Formula  Space group  Case  Functional  Remark  Result  expt.
face-centered cubic Cu  -  (311) slab, 8.5 Å thin film  DFT-LDA  -  specific surface energy 2.11 J m⁻²  Cu (Fm-3m): mean surface energy 1.7 J/m² (approximate, solid-vapour)
As2Ga2Sr  P2/m  substitutional Zn on the Ga site (site 3 of 4), 6.25% Zn doping  DFT (PBEsol)  -  a 9.514 Å; cell parameter along the b axis 4.064 Å; lattice parameter c 12.51 Å; mean dopant-site bond length (CN = 4) 2.476 Å; per-atom volume change ΔV/V0 -0.254 %  -
PbF2  Immm  Cu substituting for Pb, under +1.6% of biaxial strain in the (110) plane, 1 in 8  r2SCAN meta-GGA  -  largest atomic spin magnetic moment 0.778 μB  -
Al4HfZrC5  R3m  -  DFT (PBEsol)  -  a 3.321 Å; lattice parameter c 40.76 Å  -
ClCsO3  Pmn21  (100) slab, 13.1 Å thin film  r2SCAN meta-GGA  -  ionization energy 6.57 eV  -
CuPt-ordered AlInP2  -  (11-20) slab, 8.0 Å thin film  HSEsol  -  theoretical min. direct gap 2.413 eV  In0.5Al0.5P (zincblende random alloy, F-43m): smallest direct gap 2.6 eV (film, low-temperature optical absorption)
AuCuSn  I4/mmm  (001) slab, 19.2 Å thin film  PET-OMat-S (machine-learned potential)  -  specific surface energy 0.64 J m⁻²  -
AuInSn  R-3m  (11-20) slab, 4.7 Å thin film  DFT (PBEsol)  -  specific surface energy 0.64 J m⁻²  -
O3Sc2  R-3c  -  DFT (PBE)  -  a 5.358 Å; lattice parameter c 14.31 Å; crystal density 3.860 g/cm^3; avg. NN distance rNN 2.075 Å; smallest interatomic separation 2.075 Å  O3Sc2 (body-centred cubic, Ia-3): density 3.864 g/cm³
SnSiO4  P-421m  (100) surface, 9.1 Å film  rigid-ion Morse (force field)  -  specific surface energy 1.50 J m⁻²  -
Ge4Se3Te  Cmc21  free-standing 2D crystal, 1L  rev-vdW-DF2  -  cleavage energy 0.44 J m⁻²  -
HfO8Zr3  I-42m  -  DFT (PBE)  -  atomic volume 11.4 Å3/atom  -
CrN  I4/mmm  neutral N vacancy, 32-atom cell  DFT-LDA  -  electronic density of states near the Fermi level (within about 0.4 eV) 0.864 states/eV per atom; spin polarization around the Fermi energy 4.70 %; total magnetic moment per cell 1.983 μB; largest atomic spin magnetic moment 1.597 μB  -
ZnTiMoO6  Cm  (010) surface, 5.5 Å film  DFT (PBE)  doubtful: it includes the strain energy of another functional's geometry  specific surface energy 0.48 J m⁻²  -
cubic GeTe  -  neutral vacancy on the Te sublattice, 32-atom cell, Ge-rich growth conditions  r2SCAN meta-GGA  -  E_f 2.46 eV  -
CoCrCl6  -  sheet  DFT-LDA  -  ionization energy 6.54 eV  -
MgO2Sn  P21/m  (010) slab, 7.0 Å thin film  HSE06@PBE  -  theoretical energy band gap 2.73 eV  -
AsNbPTa  Imm2  (010) slab, 10.2 Å thin film  DFT (PBE)  -  electronic density of states near the Fermi level (within about 0.2 eV) 0.527 states/eV per atom  -
GeS  -  Sb substituting for Ge in a sheet, 5.56% Sb  DFT (PBEsol)  -  theoretical widest DOS gap near the Fermi level EF 0.842 eV; theoretical E_gap (HOMO-LUMO) 0.000 eV  -
RbSmTe2  R-3m  -  DFT (PBEsol)  -  atomic volume 38.0 Å3/atom  -
Al2NbO8Ta  Cm  substitutional Zn on the Al site (site 1 of 2), 1 in every 6 substituted  DFT (PBEsol)  -  substitution energy E_sub 6.17 eV  -
AsSe3Tl3  R3m  -  PET-OMAD-S (machine-learned potential)  -  atomic volume 27.8 Å3/atom  volume 28.50 Å³/atom (diffraction)
matlockite-type BrFSr  P4/nmm  (100) slab, 4.2 Å thin film  HSE06@PBE  -  theoretical energy band gap 5.93 eV  -
PbSnTe2  R-3m  (11-20) slab, 4.5 Å thin film  DFT (PBE)  -  theoretical min. direct gap 0.899 eV  -
collapsed tetragonal As2CaFe2  I4/mmm  -  DFT-LDA  -  theoretical energy band gap 0.00 eV  -
TaNbN  P3m1  neutral N vacancy, 27-atom cell, from the pure elements  DFT (PBEsol)  -  E_f 3.05 eV  -
zinc-blende CdO  -  (110) slab, 9.0 Å thin film  DFT (PBEsol)  -  EA 5.23 eV  -
CoFeTi2  P4/mmm  -  SevenNet-l3i5 (machine-learned potential)  -  GH 42.23 GPa; E_VRH 117.4 GPa; elastic modulus C11 228.7 GPa; elastic modulus C12 154.8 GPa; elastic modulus C13 143.9 GPa; elastic modulus C33 264.1 GPa  -
AsGa3In3Sb5  Cm  -  DFT (PBE)  -  ΔE_mix vs. Cm Ga6AsSb5 and Cm In6AsSb5 10.73 meV per atom  -
PdPt5Ge3  Amm2  (010) surface, 11.6 Å film  DFT (PBEsol)  -  electronic density of states near the Fermi level (within about 0.2 eV) 0.332 states/eV per atom  -
Sn3ZnO4  Pmm2  -  rVV10  -  atomic volume 18.4 Å3/atom  -
CGe2Si3  I-4m2  (100) slab, 5.4 Å thin film  DFT (PBEsol)  -  specific surface energy 1.09 J m⁻²  -